{"formula": "NbV4Rh", "sg": "#216", "xc": "AM05", "density of states within about 0.2 eV of the Fermi level [states/eV per atom]": 1.288}
{"formula": "Ti3Mo2Al", "sg": "#123", "case": "at 4 GPa", "xc": "EAM (force field)", "remark": "doubtful: it relaxed to a cell whose proportions differ from the given one's by over 8%", "volume [Å³ per atom]": 16}
{"formula": "SRO", "sg": "#62", "xc": "DFT-r2SCAN", "density of states within about 0.4 eV of the Fermi level [states/eV per atom]": 0.822}
{"formula": "tetragonal yttrium niobate", "sg": "#88", "xc": "DFT-r2SCAN", "median energy of the optical transitions [eV]": 8.596}
{"formula": "FeCoPt", "sg": "#62", "xc": "EAM (force field)", "shear modulus (Hill average) [GPa]": 46.97, "Young's modulus (Hill average) [GPa]": 131.2, "Poisson's ratio (Hill average)": 0.397, "longitudinal speed of sound in a polycrystal [km/s]": 4.370, "transverse speed of sound in a polycrystal [km/s]": 1.808, "elastic Debye temperature [K]": 266.5}
{"formula": "BaIn2", "sg": "#74", "xc": "DFT-r2SCAN", "energy of formation [eV per atom]": -0.7}
{"formula": "Ba3Sb2P", "sg": "#189", "xc": "DFT-r2SCAN", "hole mass (harmonic mean over directions) [m_e]": 0.639}
{"formula": "C2H5NO2", "sg": "#144", "case": "at 4 GPa", "xc": "HSE06+BSE", "binding energy of the lowest direct exciton [eV]": 3.103, "refractive index at 589 nm with excitons": 1.719}
{"formula": "Sc2AuAl", "sg": "P4/mmm", "xc": "vdW-DF3-opt1", "density of states within about 0.2 eV of the Fermi level [states/eV per atom]": 0.720, "mean Fermi velocity [10⁵ m/s]": 3.235}
{"formula": "Si2CSn", "sg": "#25", "case": "at 4.5 GPa", "xc": "rev-vdW-DF2", "remark": "doubtful: the average over energy may be far from the value at the Fermi level itself, and can even change the other way", "density of states within about 0.2 eV of the Fermi level [states/eV per atom]": 0.410}
{"formula": "CaH2Se2", "sg": "P-3m1", "xc": "rVV10", "calculated band gap [eV]": 2.7}
{"formula": "lithium superoxide", "sg": "#205", "case": "at 2.5 GPa", "xc": "DFT-r2SCAN", "lattice constant a [Å]": 4.709, "density [g/cm³]": 2.476, "mean distance to the nearest neighbour [Å]": 1.574, "shortest distance from O to its first shell of neighbours [Å]": 1.340, "longest distance from O to its first shell of neighbours [Å]": 1.340, "change in volume [%]": -3.796}
{"formula": "Sr2CuZn2Sb3", "sg": "P63/mmc", "xc": "DFT-PBEsol", "energy of formation [eV per atom]": -0.6}
{"formula": "AlB2-type CrB2", "sg": "P6/mmm", "case": "+2% biaxial strain in the (0001) plane", "experiment": "unstrained CrB2 (P6/mmm): volume 7.82 Å³/atom (diffraction)", "xc": "MACE-MPA-0 (machine-learned potential)", "volume [Å³ per atom]": 8}
{"formula": "MgHgSn2O6", "sg": "#146", "xc": "DFT-r2SCAN", "volume [Å³ per atom]": 12}
{"formula": "Co5Si", "sg": "#65", "xc": "MACE-MPA-0 (machine-learned potential)", "remark": "without LO-TO splitting", "top optical phonon [cm⁻¹]": 275}
{"formula": "TlGeTe3", "sg": "#11", "case": "at 1.5 GPa", "xc": "DFT-PBEsol", "calculated band gap [eV]": 0.0}
{"formula": "AlBiO3", "sg": "C2/m", "case": "on the lattice of ScBiO3", "xc": "DFT-HSE06", "calculated smallest direct gap [eV]": 4.674, "hole mass (harmonic mean over directions) [m_e]": 1.997}
{"formula": "Bi4Se3Te3", "sg": "R3m", "case": "+0.8% uniaxial strain along [11-20]", "xc": "r2SCAN+D3(BJ)", "energy relative to the unstrained cell [meV/atom]": 0.368, "uniaxial stress, positive in tension [GPa]": 0.480}
{"formula": "CoPt2Ni9", "sg": "P-3m1", "case": "+1% biaxial strain in the (0001) plane", "xc": "PET-OMat-S (machine-learned potential)", "energy relative to the unstrained cell [meV/atom]": 2.811, "mean in-plane stress, positive in tension [GPa]": 3.791}
{"formula": "ErLuNi2Ga4", "sg": "#38", "xc": "DFT-PBEsol", "density [g/cm³]": 9.421, "mean distance to the nearest neighbour [Å]": 2.539, "lattice constant a [Å]": 6.586, "lattice constant b [Å]": 4.046, "lattice constant c [Å]": 9.770, "mean distance from the Er site to its 13 nearest neighbours [Å]": 3.020}
{"formula": "HZO", "sg": "#88", "case": "(001)-plane biaxial strain: -1%", "xc": "DFT-PBEsol", "remark": "without LO-TO splitting", "top optical phonon [cm⁻¹]": 716}
{"formula": "Sc2PtAl4Ge2", "sg": "#139", "xc": "PET-OMat-S (machine-learned potential)", "volume [Å³ per atom]": 18}
{"formula": "VNiSi", "sg": "#62", "case": "applied [001]–[100] shear of +1.5%", "xc": "DFT-r2SCAN", "density of states within about 0.4 eV of the Fermi level [states/eV per atom]": 0.723, "energy relative to the unstrained cell [meV/atom]": 0.869, "shear stress [GPa]": 1.570}
{"formula": "C2N2S3", "sg": "#62", "case": "in the unit cell of C2N2Se3", "xc": "r2SCAN+D3(BJ)", "calculated smallest direct gap [eV]": 2.940}
{"formula": "Sn4PbSe5", "sg": "#87", "case": "under uniaxial strain of +2.4% in the [100] direction", "xc": "DFT-r2SCAN", "lattice constant c [Å]": 6.041, "density [g/cm³]": 6.350, "mean distance to the nearest neighbour [Å]": 2.997, "shortest distance from Sn to its first shell of neighbours [Å]": 2.975, "longest distance from Sn to its first shell of neighbours [Å]": 3.093, "mean transverse strain [%]": -0.467}
{"formula": "LiLa2RuO6", "sg": "#12", "case": "(001)-plane biaxial strain: -1.2%", "xc": "SevenNet-l3i5 (machine-learned potential)", "energy relative to the unstrained cell [meV/atom]": 2.030, "mean in-plane stress, positive in tension [GPa]": -2.186}
{"formula": "Mg2CdZnS4", "sg": "#156", "case": "ordered, space group P3m1, 10% unlike pairs", "xc": "DFT-r2SCAN", "volume [Å³ per atom]": 22}
{"formula": "NbNi2", "sg": "#227", "xc": "DFT-r2SCAN", "bulk modulus [GPa]": 227}
{"formula": "ScBi2SeS3Cl", "sg": "Cm", "case": "-0.75% biaxial strain in the (001) plane", "xc": "DFT-r2SCAN", "remark": "doubtful: a label or description may not fit the structure that was computed", "volume [Å³ per atom]": 25}
{"formula": "Nb3As2", "sg": "P4/m", "xc": "SevenNet-l3i5 (machine-learned potential)", "remark": "without LO-TO splitting", "top optical phonon [cm⁻¹]": 280}
{"formula": "Ag2CuAl2", "sg": "C2/m", "xc": "DFT-PBEsol", "energy of formation [eV per atom]": -0.1}